DFT results

## La<sub>2</sub>AlTaO<sub>7</sub> in Cmmm, #65
HSE06@PBE results
calculated energy band gap: 2.03 eV

## GaAl3N4 in P3m1
GW (G0W0 from PBEsol) results
calculated energy band gap: 4.63 eV
expt.: Al0.75Ga0.25N (alloy, wurtzite, P63mc): band gap = 5.25 eV (film, 300 K, deep-UV photoluminescence)

## TaSiC2 in P63mc, at 5 GPa
DFT (PBEsol) results
calculated energy band gap: 0.00 eV

## HfSiS in P4/nmm, #129
AM05 results
calculated energy band gap: 0.00 eV
expt.: band gap = 0 eV (PbFCl-type tetragonal, metallic, no gap)

## GaAlBN<sub>3</sub> in C222<sub>1</sub>, #20
WC results
calculated energy band gap: 2.91 eV

## CaTe in P63/mmc
DFT (PBEsol) results
calculated energy band gap: 1.82 eV
expt.: CaTe (Fm-3m): optical gap = 4.1 eV

## SnSi<sub>3</sub>O<sub>8</sub> in C2/m, #12, shear strain of +3% between the [100] and [010] directions
HSE06@PBE results
calculated energy band gap: 5.00 eV

## BiGaO3 in C2/m
vdW-DF-cx results
calculated energy band gap: 1.98 eV

## Pt<sub>2</sub>S<sub>3</sub>Se in P3m1, #156
HSE06@PBE results
calculated energy band gap: 0.75 eV

## IrPd<sub>2</sub>NiSi<sub>4</sub> in Pm, #6
DFT (PBEsol) results
calculated energy band gap: 0.00 eV

## HfZrO<sub>4</sub> in P-4m2, #115, (001) biaxial strain, ε = +1.5%
GW (G0W0 from PBE) results
calculated energy band gap: 5.61 eV

## HfSnO4 in P21212
HSEsol results
calculated energy band gap: 4.70 eV